Simulation summary

wurtzite HgS (P63mc) / PET-MAD-S 1.6 (machine-learned potential) / bulk modulus: 54 GPa [experiment: HgS (cinnabar): bulk modulus = 19.4 GPa (isothermal, powder XRD)]
GaTe (R3m) / PET-MAD-S 1.6+D3(BJ) (machine-learned potential) / volume: 30.3 Å³/atom [experiment: GaTe (C2/m): volume = 29.94 Å³/atom (diffraction)]
Cr4GaAlC2 (P-6m2, hexagonal), +0.5% biaxial strain parallel to (0001) / rSCAN / density of states within about 0.2 eV of the Fermi level: 0.766 states/eV per atom
ordered PbS0.5Se0.5 (C2/m, monoclinic) / PW91 (remark: doubtful) / hole mass (harmonic mean over directions): 0.146 m_e
Ti4SSeTe6, sheet / PBE+D3(BJ) / mean distance to the nearest neighbour: 2.610 Å / height between the outermost atoms: 10.12 Å / lattice constant a: 3.606 Å / lattice constant b: 6.253 Å / mean distance from the Ti site to its 8 nearest neighbours: 2.890 Å
IrNiSi (F-43m) / r2SCAN meta-GGA / density of states within about 0.2 eV of the Fermi level: 0.780 states/eV per atom / mean Fermi velocity: 3.806 10⁵ m/s
hexagonal Ni2In, P = 6 GPa / DFT (PBE) / volume: 13.5 Å³/atom [experiment: Ni2In (P63/mmc) at ambient pressure: volume = 13.56 Å³/atom (diffraction)]
tetragonal perovskite lead titanate, P = 4 GPa / PBE0 / calculated smallest direct gap: 3.940 eV
InAlSn2O6 (R3, rhombohedral), -0.5% biaxial strain parallel to (0001) / DFT-LDA / hole mass (harmonic mean over directions): 2.273 m_e
zirconium nitride (ZrN) (P63/mmc, hexagonal) / DFT-LDA (remark: without LO-TO splitting) / highest zone-center phonon: 661 cm-1
BAl2N3 (P3m1, trigonal), P = 12 GPa / DFT (PBEsol) / volume: 8.6 Å³/atom
Au3PdSn4 (P2/m, monoclinic) / PET-OMat-S (machine-learned potential) / volume: 23.0 Å³/atom
InGaSe2, sheet / DFT (PBEsol) / calculated band gap: 1.69 eV
Au3InSn4 (P-3m1, trigonal), -0.75% biaxial strain parallel to (11-20) / DFT (PBEsol) / density of states within about 0.4 eV of the Fermi level: 0.411 states/eV per atom / energy relative to the unstrained cell: 0.593 meV/atom / mean in-plane stress, positive in tension: -0.518 GPa
TiSi2O6 (C222, orthorhombic) / DFT (PBE) / hole mass (harmonic mean over directions): 2.020 m_e
GeTi3O8 (Pmmm, orthorhombic), at the lattice parameters of GeSn3O8 / PBE+U / electron effective mass: 0.36 m_e